According to HSE06, ZnGaAsS (R3m, #160) (+2.25% biaxial strain parallel to (0001), zero out-of-plane strain) has a calculated smallest valence-to-conduction band gap at the same k-point of 1.763 eV.

According to r2SCAN+D3(BJ)-ATM, KZn2BSe3Cl2 (R32, #155) has a directional harmonic mean hole mass ⟨1/m_h*⟩⁻¹ of 0.574 m_0.

At the r2SCAN level, VWRhAu (Pmmm) shows a B_0 of 259 GPa.

According to r2SCAN, BaY2S3 (barium yttrium sulfide) (P-3m1, #164) has a ΔH_f of -2.3 eV atom⁻¹.

According to PBEsol, NiPSe (Pmn21) has a Θ_D (elastic) of 405.3 K.

According to HSE06, RhPt2Sn intermetallic (P4/mmm, #123) (uniaxially strained by -2.4% along [110]) has an average volume per atom of 16 Å³/atom.

According to PBEsol, ReAlPb intermetallic (P4/nmm, #129) has a D_calc of 12.38 g/cm³, an avg. NN distance r_NN of 2.720 Å, a unit-cell parameter a of 3.237 Å, a lattice constant c of 10.76 Å and a mean distance d_avg of the 10 nearest atoms from the Pb site of 3.174 Å.

According to MACE-MPA-0 (machine-learned potential), Ag4TeSe (P4mm, #99) has a Voigt–Reuss–Hill shear modulus of 7.92 GPa, an aggregate Young's modulus Y (VRH) of 20.36 GPa, a second-order elastic constant C11 of 42.54 GPa, a second-order elastic constant C12 of 16.12 GPa, a second-order elastic constant C13 of 6.40 GPa and a second-order elastic constant C33 of 17.47 GPa.

According to PBEsol, pyrochlore Lu2Ti2O7 (Fd-3m, #227) ([001] axis strained by +1%, remaining dimensions unchanged) has a calculated smallest valence-to-conduction band gap at the same k-point of 2.594 eV.

According to r2SCAN, Li4IrO4 (lithium iridium oxide) (C2/m, #12) (remark: not the ground state) has a lowest q = 0 optical phonon frequency ν_opt (minus sign if imaginary) of -139.5 cm^-1.

According to HISS, Ti2SnN (titanium tin nitride) (R-3m, #166) has a B_0 of 154 GPa.

At the HSE06 level, InBiV2O8 (indium bismuth vanadium oxide) (I-4m2, #119) shows a directional harmonic mean hole mass ⟨1/m_h*⟩⁻¹ of 1.292 m_0.

At the HSE06 level, Ba3O2Se (P-3m1, #164) shows a calculated smallest valence-to-conduction band gap at the same k-point of 2.775 eV.

According to MACE-MPA-0 (machine-learned potential), PtZnAg2 (P4mm) has a lowest q = 0 optical phonon frequency ν_opt (minus sign if imaginary) of 67.23 cm^-1.

According to PBEsol, CaIn4Bi2 (C2/m) (remark: doubtful) has a length of lattice vector b of 4.461 Å.

At the DSH level, Rb2LiBi intermetallic (Cmcm, #63) (-1% isotropic strain within the (001) plane) shows a calculated electronic band gap of 1.2 eV.

According to OFR2, IrRhZnAl intermetallic (F-43m, #216) (-0.8% isotropic strain within the (110) plane) has an average volume per atom of 13 Å³/atom.

At the SCAN level, Ti2WCu intermetallic (P4/mmm, #123) shows an average volume per atom of 15 Å³/atom.

At the r2SCAN+SOC level, Na2SrPbBr6 (sodium strontium lead bromide) (R3, #146) shows a ΔH_f of -1.8 eV atom⁻¹.

According to LAK, ScTaAl4 intermetallic (F-43m, #216) has a calculated electronic band gap of 0.0 eV.

At the r2SCAN+rVV10 level, TaNi6Tl intermetallic (P4/mmm, #123) shows an average volume per atom of 12 Å³/atom.

According to PBEsol, CsBa2TlI6 (R3) has a B_0 of 12 GPa.

According to rVV10, Rh5Pt intermetallic (P4/mmm, #123) has a density of states within about 0.4 eV of the Fermi energy of 1.464 states/eV per atom.

At the r2SCAN level, KICl2 (R-3m, #166) shows a lowest q = 0 optical phonon frequency ν_opt (minus sign if imaginary) of 16.56 cm^-1.

At the r2SCAN level, NaBaAs (sodium barium arsenide) (F-43m, #216) shows a mean κ_lat (T = 300 K) of 1.710 W/(m K) and a mean phonon thermal conductivity κ_ph at 300 K, excluding phonon-isotope scattering of 1.713 W/(m K).

According to HSE12s, MgYIr4 intermetallic (F-43m, #216) has an average volume per atom of 17 Å³/atom.

According to r2SCAN, Hf2TiSiO8 (Cmm2) (remark: without LO-TO splitting) has an ω_max(Γ) of 843 cm^-1.

At the r2SCAN level, LaIr3Ni2 intermetallic (P6/mmm, #191) shows a density of states within about 0.2 eV of the Fermi energy of 0.815 states/eV per atom, a polarization-averaged intraband plasma energy of 4.782 eV, an ω_p (basal plane) of 4.992 eV, a c-axis Drude plasma frequency of 4.330 eV, a product of resistivity and electron mean free path, averaged over directions of 9.706 10⁻¹⁶ Ω m² and a basal-plane ρλ of 9.102 10⁻¹⁶ Ω m².

According to r2SCAN+D4, SrGa3Al4 intermetallic (P4/mmm, #123) has a density of states within about 0.2 eV of the Fermi energy of 0.205 states/eV per atom.

According to MS2, Ir (R-3m, #166) has an average volume per atom of 14 Å³/atom. When Ir (Fm-3m) is measured, the volume is 14.15 Å³/atom (diffraction).

At the CHGNet 0.3.0 (machine-learned potential) level, hexagonal CdTe ([0001] axis strained by +1%, remaining dimensions unchanged) (remark: without LO-TO splitting) shows an ω_max(Γ) of 110 cm^-1. Measurements on unstrained CdTe (F-43m) find a highest zone-centre phonon of 141 cm⁻¹ (Raman scattering).

At the r2SCAN level, CsKCd2SPo2 (Cm, #8) (+2.4% isotropic strain within the (001) plane) shows a lowest q = 0 optical phonon frequency ν_opt (minus sign if imaginary) of 40.48 cm^-1.